DFT results

Crystal & Symmetry & Theory & Result & lab value \\
\hline
EuPdSi & P2_13, No. 198 & r2SCAN+U & θ_CW -15 K & - \\
Sc2CO & Pmmn & DFT-r2SCAN & atomic volume 12.0 Å3/atom & - \\
MnAu2 & Pnma, No. 62 & DFT-r2SCAN & Mn-site μ_spin magnitude (incl. SOC) 4.26 μB & - \\
RbVO3 & Pbcm, No. 57 & DFT-HSE06 & computed band gap E_g 4.68 eV & band gap = 3.1 eV (powder, 295 K, diffuse reflectance) \\
NaPbCu2Cl6 & P1, No. 1 & r2SCAN+rVV10 & atomic volume 22.2 Å3/atom & - \\
Zr5Rh4Zn & P4/mmm, No. 123 & DFT-r2SCAN & ρλ along the worst axis 22.5 ×10⁻¹⁶ Ω m² & - \\
SrCaCoF6 & P-31c, No. 163 & r2SCAN+U & separation of the two highest valence bands in the VBM spin channel 0.00 eV; separation of the valence-band edges of the two spin channels 0.89 eV & - \\
NbCl5 & P2_1/c, No. 14 & r2SCAN with spin–orbit coupling & valence-band spin-splitting energy 0.00 meV; valence-band spin-splitting coefficient α 0.00 eV Å; conduction-band spin splitting 0.00 meV; conduction-band spin-splitting coefficient α 0.00 eV Å & - \\